DFT results

We ran SCAN on Br6GeSr (Fm-3m) and found that its volume per atom is 41.5 Å³/atom.
We ran r²SCAN on Bi2F8Fe (C2/m) ((001)-plane biaxial strain: +1.5%) and found that its volume per atom is 14.8 Å³/atom.
When Si4TiV (F222) ((001)-plane biaxial strain: -1.5%) is calculated with r²SCAN, the volume per atom is 12.9 Å³/atom.
We ran PBEsol on Al2S2Se3 (Cm) (under uniaxial strain of +2% in the [010] direction) and found that its volume per atom is 22.4 Å³/atom.
We ran r²SCAN+rVV10 on Ag2AuGa6Ni3Pd3 (R3) and found that its volume per atom is 15.3 Å³/atom.
We ran HSE06 on AgCuI4Mg (Aem2) and found that its volume per atom is 36.3 Å³/atom.
We ran PBEsol on AsCd2Cs4Mg2Sb3 (Fmm2) (pressure: 1.5 GPa) and found that its volume per atom is 32.0 Å³/atom.
We ran r²SCAN-L on Al2Ga2Lu (I4/mmm) and found that its volume per atom is 18.3 Å³/atom.
We ran EAM (force field) on PdTa (P4/nmm) ((001)-plane biaxial strain: +1.5%) and found that its volume per atom is 17.2 Å³/atom.
We ran r²SCAN on Cu2HgSnS4 (Aem2) and found that its volume per atom is 21.6 Å³/atom.
We ran PBEsol on MgHgZnSe3 (Imm2) and found that its volume per atom is 25.7 Å³/atom.
When CoNb4 (Ibam) is calculated with MACE-MPA-0 (machine-learned potential), the volume per atom is 16.9 Å³/atom.
We ran PBEsol on Mn2Mo3V4 (P-3m1) (pressure: 8 GPa) and found that its volume per atom is 12.7 Å³/atom.
When CuNi4Pt3 (I4/mmm) (pressure: 15 GPa) is calculated with CHGNet 0.3.0 (machine-learned potential), the volume per atom is 12.1 Å³/atom.
When CdHgOTe (P-4) ((001)-plane biaxial strain: -1.5%) is calculated with PBEsol, the volume per atom is 23.9 Å³/atom.
When Co7SnAl4 (P-3m1) is calculated with PBEsol, the volume per atom is 12.0 Å³/atom.
We ran PBEsol on GeLi4S6Si (Cm) and found that its volume per atom is 19.4 Å³/atom.
We ran rVV10 on C3H20N4S10 (Fmm2) and found that its volume per atom is 13.7 Å³/atom.
When BPd2 (P63/mmc) is calculated with MACE-MPA-0 (machine-learned potential), the volume per atom is 12.9 Å³/atom. In experiments on BPd2 (Pnnm), the volume is 12.47 Å³/atom (diffraction).
When O8P2RbTa (C2/m) is calculated with HSE06, the volume per atom is 16.4 Å³/atom.
When ScIn2GaN4 (Cmmm) is calculated with SevenNet-l3i5 (machine-learned potential), the volume per atom is 11.9 Å³/atom.
When MnGe2 (P4/mmm) (spins alternating (110) planes) is calculated with r²SCAN, the volume per atom is 16.3 Å³/atom.
We ran r²SCAN+SOC on GeNSc3 (Pm-3m) and found that its volume per atom is 16.4 Å³/atom.
When Cl6Hf2Li (P-31m) is calculated with HSE06, the volume per atom is 21.9 Å³/atom.